Task: estimate the MACE-MPA-0 (machine-learned potential) result for the Ti-V-Mn compound Ti2V3Mn (R-3m, No. 166).
Answer: V/N 14.4 Å³ per atom

Q: What does HSE06 give for the Ti-Cu compound Ti5Cu (Cmmm, No. 65)?
A: The density of states within about 0.2 eV of the Fermi energy is 1.001 states/eV per atom.

Task: estimate the PBEsol result for Sc2Se (P4/nmm) (on the lattice of Sc2S).
Answer: density of states within about 0.2 eV of the Fermi energy 0.880 states/eV per atom

Task: estimate the PBEsol result for GeSi6C (P3m1, No. 156).
Answer: density of states within about 0.2 eV of the Fermi energy 0.114 states/eV per atom

Q: What does r²SCAN give for cesium calcium magnesium phosphide (Cs2CaMgP2) (P-4m2, No. 115) (remark: without LO-TO splitting)?
A: The maximum zone-center phonon frequency (no LO-TO splitting) is 298 cm⁻¹.

Task: estimate the SevenNet-0 (machine-learned potential) result for VFeCoGa (F-43m) (-0.8% biaxial strain in the (001) plane).
Answer: minimum optical phonon frequency ω_min at the Γ point (imaginary modes negative) 54.56 cm⁻¹

Task: estimate the HSEsol result for TaNb2Au6Pb3 (Cmmm).
Answer: calculated band gap Eg 0.00 eV

When ZnKF3 (Pm-3m) at ambient pressure is measured, the volume is 13.29 Å³/atom (diffraction).
Q: What does LDA give for perovskite ZnKF3 (Pm-3m, No. 221) (under 15 GPa pressure)?
A: The V/N is 11.1 Å³ per atom.

Task: estimate the OFR2 result for titanium niobium tantalum carbide (TiNb2TaC4) (Pmm2, No. 25).
Answer: heat of formation -0.82 eV per atom

Task: estimate the HSE06 result for Ti5Al2 (C2/m) (at 12 GPa).
Answer: minimum optical phonon frequency ω_min at the Γ point (imaginary modes negative) 183.4 cm⁻¹

Q: What does PBEsol give for Sc2O2S (C2/c)?
A: The hole conductivity effective mass (directional harmonic mean) is 0.840 m₀, the polycrystalline shear modulus in the Voigt-Reuss-Hill approximation is 44.53 GPa, the aggregate Young's modulus Y (VRH) is 121.0 GPa, the Poisson's ratio from the Hill-averaged bulk and shear moduli is 0.358 and the longitudinal wave speed cL in a polycrystal is 7.331 km/s.

Q: What does PET-OMat-S (machine-learned potential) give for Co2Ag3 (R-3m)?
A: The bulk elastic modulus is 114 GPa.

Q: What does optB86b-vdW give for the Au-In compound Au5In (P-6m2, No. 187)?
A: The heat of formation is 0.02 eV per atom.

Q: What does PBEsol give for niobium tungsten silicide (Nb2WSi6) (C222, No. 21)?
A: The density of states within about 0.2 eV of the Fermi energy is 0.332 states/eV per atom, the polycrystalline shear modulus in the Voigt-Reuss-Hill approximation is 154.3 GPa, the aggregate Young's modulus Y (VRH) is 368.9 GPa, the Poisson's ratio from the Hill-averaged bulk and shear moduli is 0.196, the longitudinal wave speed cL in a polycrystal is 7.581 km/s and the polycrystalline transverse sound velocity is 4.663 km/s.

Task: estimate the BLYP+SOC result for the La-Pt-Ga compound LaPt2Ga (R-3m, No. 166).
Answer: density of states within about 0.2 eV of the Fermi energy 0.521 states/eV per atom and average Fermi velocity 5.147 10⁵ m/s

Task: estimate the PET-OMAD-S+D3(BJ) (machine-learned potential) result for HfSe2Cl2 (P-1, No. 2).
Answer: heat of formation -1.36 eV per atom